Computed values

compound	symmetry	measured	method	result
MgMoF5	C2/c	-	r2SCAN+U	largest spin moment within a sphere 1.71 μB; mean spin splitting in the top 1 eV of filled states 0.016 eV; mean spin splitting in the bottom 1 eV of empty states 0.015 eV; best other order less best altermagnet -0.1 meV per magnetic atom
ytterbium(III) sulfide (Yb2S3)	R-3c	-	DFT-r2SCAN	largest spin moment within a sphere 0.73 μB; best other order less best altermagnet -83 meV per magnetic atom
CaCuAs2O7	P2_1/c	-	r2SCAN+U	largest spin moment within a sphere 0.74 μB; best other order less best altermagnet -2.7 meV per magnetic atom
Ni2PdF8	C2/m	-	r2SCAN+U	largest spin moment within a sphere 1.72 μB
Mn5Ge3	I4/mcm	Mn5Ge3 (hexagonal D8_8 Mn5Si3-type, P63/mcm): ordered moment 2.6 μB (for Mn, magnetometry)	DFT-r2SCAN	largest spin moment within a sphere 3.52 μB; best other order less best altermagnet -41 meV per magnetic atom
RhOsO4	Cmmm	-	DFT-r2SCAN	largest spin moment within a sphere 0.22 μB
allochalcoselite (PbCu6O2(SeO3)2Cl5)	-	-	r2SCAN+U+rVV10	largest spin moment within a sphere 0.69 μB; best other order less best altermagnet -6.2 meV per magnetic atom
MoMnNi6	P4/mmm	-	DFT-r2SCAN	largest spin moment within a sphere 3.79 μB
Hf2Zr6Fe	P-62m	-	DFT-r2SCAN	largest spin moment within a sphere 1.40 μB
Mg14NiMnO16	P4/mmm	-	r2SCAN+U	largest spin moment within a sphere 4.14 μB
MnIn(BF4)2	P-3m1	-	r2SCAN+U	largest spin moment within a sphere 4.21 μB
fcc neptunium dihydride	-	-	DFT-r2SCAN	largest spin moment within a sphere 3.26 μB